We ran PBE on Co2NiSi6 (No. 71) and found that its lattice constant a is 3.800 Å, its lattice constant b is 5.374 Å, its lattice constant c is 11.39 Å, its density is 4.929 g/cm³, its mean distance to the nearest neighbour is 2.317 Å and its shortest distance between two atoms is 2.311 Å.
We ran RPBE on CoTi(110) surface (No. 221) (film thickness 4.2 Å) (remark: doubtful) and found that its density of states within about 0.2 eV of the Fermi level is 0.923 states/eV per atom.
We ran r²SCAN on SnO2 (No. 154) and found that its volume is 17 Å³ per atom. As measured, SnO2 (P42/mnm) has a volume of 11.91 Å³/atom (diffraction).
We ran PBEsol on MgZnSiO4 (Imma) and found that its formation energy is -2.4 eV per atom.
We ran r²SCAN on Mg_Y (site 3 of 3) in Y3Sc2InN6 (No. 156) (1 of 9 replaced) and found that its substitution energy is 3.3 eV.
We ran PET-OMat-S+D3(BJ) (machine-learned potential) on K8SeS3 (No. 221) and found that its volume is 34 Å³ per atom.
When Mg4SnGeSi2N8 (P1) is calculated with r²SCAN+D3(BJ)-ATM, the mean electronic relative permittivity is 4.553 and the long-wavelength refractive index (mean over directions) is 2.134.
When TaMo4(110) surface (No. 87) (film thickness 5.0 Å) is calculated with LDA, the surface energy is 3.6 J/m².